Calculated properties

## Sr2CuIrIn4 (Amm2)
DFT (r2SCAN) results
cell volume per atom: 24 Å3/atom

## FeB-type HfSi (Pnma), +0.5% biaxial strain in the (100) plane
MACE-MPA-0 (machine-learned potential) results
cell volume per atom: 17 Å3/atom
observed: unstrained HfSi (Pnma): volume 16.97 Å³/atom (diffraction)

## Na2PbZnF6 (Fm-3m)
DFT (r2SCAN) results
cell volume per atom: 17 Å3/atom

## Ti3Sn (I4/mmm)
r2SCAN+D3(BJ)-ATM results
cell volume per atom: 18 Å3/atom

## K2CaCl4 (C2/m)
MACE-MPA-0 (machine-learned potential) results
cell volume per atom: 30 Å3/atom

## YNi3Ag2 (P6/mmm)
DFT-PBEsol results
cell volume per atom: 16 Å3/atom

## Ca2ScWS3O3 (P1)
PET-OMAD-S (machine-learned potential) results
cell volume per atom: 17 Å3/atom

## tetragonal CsAgCl2
SevenNet-0 (machine-learned potential) results
cell volume per atom: 33 Å3/atom
observed: CsAgCl2 (Cmcm): volume 29.84 Å³/atom (diffraction)